First-principles data

TlVHBr2 (Pmn21); r2SCAN+U+rVV10; maximum local magnetic moment 1.89 μB; μ_0M_s 0.00 T; energetic preference for ferromagnetism over the lowest-lying alternative ordering -186 meV per magnetic atom
hexagonal Fe3Mn3CaP4 (P-6m2); PBE; maximum local magnetic moment 1.91 μB; μ_0M_s 0.52 T; modulus of the electron spin polarization P(EF) 62 %; energetic preference for ferromagnetism over the lowest-lying alternative ordering 47 meV per magnetic atom
LuFe4Sn (F-43m); r²SCAN; maximum local magnetic moment 2.88 μB; μ_0M_s 1.33 T; modulus of the electron spin polarization P(EF) 25 %; energetic preference for ferromagnetism over the lowest-lying alternative ordering 29.2 meV per magnetic atom
LiAlVO3 (C2); r²SCAN; maximum local magnetic moment 2.04 μB; μ_0M_s 0.00 T; energetic preference for ferromagnetism over the lowest-lying alternative ordering -372 meV per magnetic atom
Cs2Co2O5 (C2/m); r2SCAN+U; maximum local magnetic moment 2.83 μB; μ_0M_s 0.00 T; energetic preference for ferromagnetism over the lowest-lying alternative ordering -158 meV per magnetic atom
rhombohedral FeBaO3 (R3m); r2SCAN+U; maximum local magnetic moment 3.77 μB; μ_0M_s 0.00 T; energetic preference for ferromagnetism over the lowest-lying alternative ordering -63.2 meV per magnetic atom [observed: FeBaO3 (cubic perovskite, Pm-3m): saturation moment per atom 0.7 μB (powder, in a saturating field, magnetisation)]
orthorhombic Be4RuCo3 (Fmm2); r²SCAN (remark: the magnetic order is undecided); maximum local magnetic moment 1.56 μB; μ_0M_s 0.59 T; modulus of the electron spin polarization P(EF) 70 %; energetic preference for ferromagnetism over the lowest-lying alternative ordering 3 meV per magnetic atom
rhombohedral Ga6CeK2 (R-3m); r²SCAN; maximum local magnetic moment 1.10 μB; modulus of the electron spin polarization P(EF) 0.0 %
Co3Al (Fm-3m); r²SCAN; maximum local magnetic moment 2.10 μB; μ_0M_s 1.26 T; modulus of the electron spin polarization P(EF) 58 %; energetic preference for ferromagnetism over the lowest-lying alternative ordering 95 meV per magnetic atom
tetragonal FeCuSe2 (P-42m); r²SCAN; maximum local magnetic moment 3.38 μB; μ_0M_s 0.00 T; energetic preference for ferromagnetism over the lowest-lying alternative ordering -418 meV per magnetic atom
monoclinic FeGeF8 (C2/m); r2SCAN+U; maximum local magnetic moment 3.17 μB; μ_0M_s 0.00 T; energetic preference for ferromagnetism over the lowest-lying alternative ordering -6.9 meV per magnetic atom
monoclinic MoCrO4 (Pm); r2SCAN+U (remark: the magnetic order is undecided); maximum local magnetic moment 2.43 μB; μ_0M_s 0.69 T; energetic preference for ferromagnetism over the lowest-lying alternative ordering 1 meV per magnetic atom